Simulation summary

crystal; space group; theory; mean atomic volume [A^3/atom]; expt.
Zr2Cu3Zn4; Fmmm; DFT (r2SCAN); 15.0; -
ZrTi3As2P2; P3m1; DFT (r2SCAN); 17.0; -
Ca2Ce3NpN6; C2/m; DFT (r2SCAN); 15.8; -
SrYNi2P2; P63/mmc; DFT (r2SCAN); 18.3; -
KTl2F8; C2/m; DFT (r2SCAN); 14.0; -
Ba2UVS6; Fm-3m; DFT (r2SCAN); 24.5; -
Zr8Ag; I4/mmm; DFT (r2SCAN); 22.3; -
Hf6Rh5Zn; Immm; DFT (r2SCAN); 17.4; -
Sc2PdGe2; C2/m; DFT (r2SCAN); 18.1; -
Na5Cm4Si4O16F; I-4; DFT (r2SCAN); 12.8; -
KCuMnS3; P21/m; DFT (r2SCAN); 20.3; -
CsCd2F6; P-31m; DFT (r2SCAN); 21.2; -
CaCu2GaAl; P4/nmm; DFT (r2SCAN); 17.7; -
Mg3GeN; Pm-3m; DFT (r2SCAN); 15.2; -
Ru2InGe; P4/mmm; DFT (r2SCAN); 15.0; -
magnesium orthogermanate (Mg2GeO4); Fddd; DFT (r2SCAN); 11.1; Mg2GeO4 (Fd-3m): volume = 10.01 Å³/atom (diffraction)